Simulation summary

In experiments on Sc (P63/mmc), the volume is 25.00 Å³/atom (diffraction). With r2SCAN meta-GGA, we obtain for hcp scandium [P6₃/mmc] a V/N of 25 Å^3/atom.
With r2SCAN shifted to the HSE06 gap, we obtain for Ba11(CN2)2N6 [P42/mnm] a n_∞ of 2.45, an electronic contribution to the dielectric constant of 5.98, a real part of the complex refractive index at 589 nm of 2.91, an optical birefringence (λ → ∞) of 0.091, a Δn at 589 nm of 0.254 and a direct absorption onset at α = 1 μm⁻¹ of 1.67 eV.
Calculations on BaSnTeO₆ [P3̄1c] with r2SCAN with spin–orbit coupling yield a spin-splitting energy ΔE (VB) of 0.00 meV, a coefficient α of the SOC-induced valence-band spin splitting of 0.00 eV Å, a spin splitting Δ_CB of 0.00 meV and a conduction band spin splitting parameter α_c of 0.00 eV Å.
Calculations on the cesium iron fluoride Cs₇Fe₄F₁₅ [P2₁/c] with r2SCAN+U yield a Cs 5p electron count per atom (filled states) of 6.0, an occupied Cs 5p band center relative to the valence band maximum of -8.34 eV, a Fe 3d electron count per atom (filled states) of 6.2, an occupied Fe 3d band center relative to the valence band maximum of -3.41 eV, a F 2p electron count per atom (filled states) of 5.8 and an occupied F 2p band center relative to the valence band maximum of -4.70 eV.
Calculations on Ca₃Y₂Sb₃O₁₄ [C2/m] with r2SCAN meta-GGA (remark: metallic, and in good metals electrons carry most of the heat) yield a K/G of 1.75, a longitudinal wave velocity of 7.09 km s⁻¹, a v_t of 4.04 km s⁻¹, an average sound velocity of 4.49 km s⁻¹, a Θ_D of 567 K and a lower limit of lattice thermal conductivity of 1.5 W m-1 K-1.
Calculations on LaIBrF [R3m] with r2SCAN+rVV10 shifted to the HSE06 gap yield a direct absorption onset at α = 1 μm⁻¹ of 4.05 eV, a calculated absorption edge offset above E_g of 0.05 eV, a direct absorption onset at α = 10 μm⁻¹ of 4.46 eV, an α_dir(589 nm) of 0.00 per μm and a maximum theoretical PV efficiency for a 0.5-micrometer-thick absorber (direct absorption only) of 0.0 %.
With r2SCAN meta-GGA, we obtain for the Ce-Hg compound CeHg₃ [P6₃/mmc] a magnetization M of 0.0 μ_B/atom.
With r2SCAN meta-GGA, we obtain for the calcium yttrium cobalt phosphide CaYCo₄P₄ [P4/mmm] an average Bader charge of Ca of 1.37 e, an average Bader charge of Y of 1.72 e, an average Bader charge of Co of 0.02 e and an average Bader charge of P of -0.79 e.